Simulation summary

compound	space group	measured	theory	ΔH_f [eV/atom]
lanthanum sulfide (La2S3)	Pnma	formation enthalpy = -2.454 eV per atom	BEEF-vdW	-2.26